Simulation summary

| Crystal | Space group | Case | Functional | Remark | Result | experiment |
|---|---|---|---|---|---|---|
| AgScTe$_2$ | P6$_3$mc, No. 186 | temperature: 900, bands: hse06, carriers: electrons, doping: 19 | strained cells' levels (r2SCAN, without spin-orbit coupling) | - | deformation potential constant E$_1$ for electrons 1.2 eV | - |
| Sn5TeS4 | Cmc21 | - | HSEsol | - | calculated lowest direct bandgap 1.12 eV; crystal density 5.54 g/cc; signed distance to the hull of all other phases (positive above) 27 meV per atom | - |
| rock-salt CoO | Fm-3m | - | a learned potential, at 300 K with vibrations, on a structure that the potential relaxed and DFT didn't | - | vibrationally corrected equilibrium volume at 300 K (machine learning interatomic potential) 9.64 Å³/atom | volume = 9.71 Å³/atom (diffraction) |
| KLuMg$_6$Se$_2$S$_6$ | P$\bar{3}$m1, No. 164 | temperature: 300 | Boltzmann equation in PET-MAD, on a structure that the potential relaxed and DFT didn't | - | relative coherence contribution to the lattice thermal conductivity at 300 K (BTE, machine-learned potential) 3.00 %; fraction of the scattering of heat-carrying phonons arising from four-phonon (4ph) processes at 300 K in a Boltzmann transport calculation with a machine learning interatomic potential (MLIP) 11.0 %; phonon mean free path at 50% cumulative lattice thermal conductivity at 300 K (BTE, machine-learning potential) 31.4 nm; lattice thermal conductivity along the a axis at 300 K from the Boltzmann transport equation with a machine learning interatomic potential 11.57 W/mK; BTE-calculated LTC along the b axis at 300 K using a machine-learning force field (MLFF) 11.57 W/mK; MLIP-based BTE lattice thermal conductivity along c at 300 K 2.09 W/mK | - |
| LaCd$_2$ZnP$_3$ | Cmcm, No. 63 | - | r2SCAN+rVV10 | - | ΔE$_f$ -0.69 eV/atom | - |
| CsBa$_5$Ru$_2$H$_{12}$OF | P4/m, No. 83 | - | r2SCAN | - | net magnetization 0.00 μB/atom | - |
| Li$_2$Ca$_4$SbAsO$_2$ (102) surface | P4/mmm, No. 123 | - | r2SCAN+rVV10 | - | surface energy γ 1.08 J m-2 | - |
| LiI | I4/mmm, No. 139 | - | r2SCAN+D4 | without LO-TO splitting | highest Γ-point phonon frequency 411 cm-1 | LiI (Fm-3m): highest zone-centre phonon = 144 cm⁻¹ (film, far-infrared transmission) |
| AgBeAuSiTe4 | I-4 | (100) surface | r2SCAN | - | surface energy γ 0.44 J m-2 | - |
| CdGa2SiP4 | I-42m | temperature: 300 | Boltzmann equation in PET-MAD, on a structure that the potential relaxed and DFT didn't | - | mean lattice thermal conductivity κ$_L$ at 300 K (BTE, machine learning potential) 18.93 W/mK; largest eigenvalue of the κ$_l$ tensor at 300 K (MLIP + BTE) 19.83 W/mK; min. principal κ$_L$ (300 K, BTE, MLIP) 17.13 W/mK; κ$_L$,max/κ$_L$,min at 300 K (MLIP, BTE) 1.16; κ$_L$,avg (300 K, isotopically pure, BTE, MLIP) 19.61 W/mK; average fractional linewidth Γ/ω at T = 300 K from the phonon BTE with an ML potential 0.78 % | - |
| Mg$_2$WBe$_3$C$_4$ (0001) surface | P$\bar{3}$m1, No. 164 | - | r2SCAN | may be polar | surface energy γ 2.01 J m-2 | - |
| K$_4$MgBi$_2$ | R$\bar{3}$m, No. 166 | - | evGW0 from r2SCAN | - | lowest direct quasiparticle bandgap at the evGW₀ level 1.39 eV | - |